| Crystal | Symmetry | System | experiment | Functional | Remark | Result |
|---|---|---|---|---|---|---|
| ZrSnTe | P4/nmm | - | - | PET-OMAD-S (machine-learned potential) | - | cell volume per atom 23.6 Å^3/atom |
| IrPt3 | Pmmm, #47 | - | - | DFT (LDA) | - | DOS within ~0.2 eV of E_F 1.501 states/eV per atom; Fermi-surface average of v_F 3.310 10⁵ m/s |
| BaZrO3 (BZO) | Imma, #74 | - | BaZrO3 (Pm-3m): volume 14.73 Å³/atom (diffraction) | optPBE-vdW | - | cell volume per atom 15.2 Å^3/atom |
| CaPb3F8 | Pm-3m, #221 | - | - | DFT-PBEsol | - | VRH shear modulus G 27.21 GPa; Hill Young's modulus E_H 73.09 GPa; highest zone-center phonon frequency of the computed cell 345.6 cm-1; ΔH_mix relative to CaF2 (Fm-3m) and PbF2 (Fm-3m) 12.54 meV per atom; polycrystalline Poisson's ratio ν (Hill average) 0.343; speed of sound (longitudinal, polycrystalline) 4.040 km s⁻¹ |
| Mg3Sc4Ir | P4/mmm, #123 | - | - | SevenNet-l3i5 (machine-learned potential) | without LO-TO splitting | highest optical phonon frequency at Γ 247 cm-1 |
| ZrPdCuSn | F-43m, #216 | - | - | PET-MAD-S 1.6 (machine-learned potential) | without LO-TO splitting | highest optical phonon frequency at Γ 169 cm-1 |
| Y3TaN4 | Cmmm | - | - | hybrid DFT (HSE06) | doubtful: it includes the strain energy of another functional's geometry | E_f -1.63 eV atom⁻¹ |
| V5Mo2 | I4/mmm, #139 | on the lattice of Ta5Mo2 | - | DFT (r2SCAN) | - | calculated energy band gap 0.00 eV |
| Y2C3N6 | C2/m, #12 | +2.4% biaxial strain in the (001) plane, other dimensions held | - | DFT (r2SCAN) | - | energy relative to the unstrained structure 8.838 meV per atom; average in-plane stress (tensile positive) 4.389 GPa |
| CoNi3Pd2 | P3m1 | on the lattice of CoNi3Cu2 | - | hybrid DFT (HSE06) | - | DOS within ~0.2 eV of E_F 0.475 states/eV per atom; spin polarisation of the electronic states near the Fermi level -43.21 %; largest single-site spin moment (m_max) 2.006 μB |
| ordered Cd0.5Hg0.5S0.25Se0.75 | P3m1, #156 | - | - | DFT (r2SCAN) | - | E_f -0.50 eV atom⁻¹ |
| ordered Mg0.5Zn0.5La | Fm-3m, #225 | - | - | DFT-PBEsol | - | ρ(300 K) 54.4 micro-ohm cm |